Calculated properties

zirconium nitride [P63/mmc] (-3% biaxial strain in the (0001) plane) was studied in PET-OMat-S (machine-learned potential), where its lowest zone-centre optic mode frequency (negative when imaginary) equals 173.5 cm-1.
Within DFT-PBE, ordered In0.25Ga0.625Al0.125N [P3m1] (-1.6% biaxial strain in the (0001) plane) is found to have an a of 3.238 angstrom, a unit cell dimension c of 21.76 angstrom, a density of 6.028 g/cm³, an average nearest-neighbor distance ⟨d_NN⟩ of 1.968 angstrom, a shortest Al–neighbor distance in the first coordination shell of 1.875 angstrom and a longest Al bond length in the first coordination shell of 1.956 angstrom.
La2ZnTiO6 [R-3] (-2% biaxial strain in the (0001) plane) was studied in DFT-PBEsol, where its volume equals 11.8 Å³ per atom. In experiments on unstrained La2ZnTiO6 (P21/c), the volume is 12.33 Å³/atom (diffraction).
TaTi3Si4 [Pm] was studied in LAK, where its electronic density of states near the Fermi level (within about 0.2 eV) equals 0.439 states/eV per atom.
Mg2ZnO3 [P-3m1] (+2% biaxial strain in the (0001) plane) was studied in DFT-PBEsol, where its total (electronic + ionic) dielectric constant equals 8.8.
Li2Sr [Fd-3m] was studied in PET-OMat-S (machine-learned potential), where its volume equals 32.3 Å³ per atom.
AgP2TaSe6 [C2] was studied in PBE+D3(BJ), where its average Ta-site bond length (6 nearest neighbors) equals 2.599 angstrom.
Ti3AlC [Pm-3m] was studied in revPBE, where its lowest zone-centre optic mode frequency (negative when imaginary) equals 218.2 cm-1.
A nanosheet of ordered Hf0.5Zr0.5SeTe (+1.5% biaxial strain in its plane) was studied in DFT-PBE, where its VBM depth below vacuum equals 4.92 eV.
Within SevenNet-l3i5 (machine-learned potential), Mg4Zn3O7 [Cm] (+3% uniaxial strain along [001]) is found to have a volume of 10.0 Å³ per atom.
Within DFT-PBEsol, 39R-silicon carbide [R3m] (+4.5% biaxial strain in the (0001) plane, other dimensions held) is found to have an average electron effective mass of 0.44 m_0. Experiment gives unstrained SiC (phase not stated) an electron mass of 0.6 m_e.
cubic barium fluoride [Fm-3m] (+1.6% uniaxial strain along [111]) was studied in DFT (LDA), where its orientationally averaged electronic relative permittivity ε_r,∞ equals 2.367. Experimentally, unstrained BaF2 (Fm-3m) has an electronic permittivity of 2.1.
Cu2InScO4 [P-31m] (+1.5% uniaxial strain along [0001]) was studied in DFT-PBE, where its volume equals 13.8 Å³ per atom.
Within PBE0, cubic perovskite lead titanate is found to have a computed E_g (direct) of 3.420 eV.
Nb4CP3 [Pmmm] was studied in SevenNet-0 (machine-learned potential), where its E_form equals -0.77 eV per atom.
MgZn5O6 [P3m1] (+2% biaxial strain in the (0001) plane, other dimensions held) was studied in DFT-PBEsol, where its average nearest-neighbor distance ⟨d_NN⟩ equals 2.001 angstrom, its shortest Mg–neighbor distance in the first coordination shell equals 1.992 angstrom and its longest Mg bond length in the first coordination shell equals 2.010 angstrom.